First-principles data

[r2SCAN meta-GGA] Th3Cd2C in P4132: E_f = -0.22 eV/atom
[r²SCAN+rVV10] KBeB3C2 in P212121: net magnetic moment μ = 0.00 μB per atom
[the Hubbard-I limit (on PBEsol, with multiplets scaled to measurement)] Nd2Ti2O7 in P21: Hubbard-I f-ion valence = 3, Hubbard-I excitation energy for fⁿ → fⁿ⁺¹ + valence-band hole = 5.4 eV
[r2SCAN meta-GGA] orthorhombic PdSn: cell volume per atom = 19.5 Å³ per atom; vs observed: volume 18.74 Å³/atom (diffraction)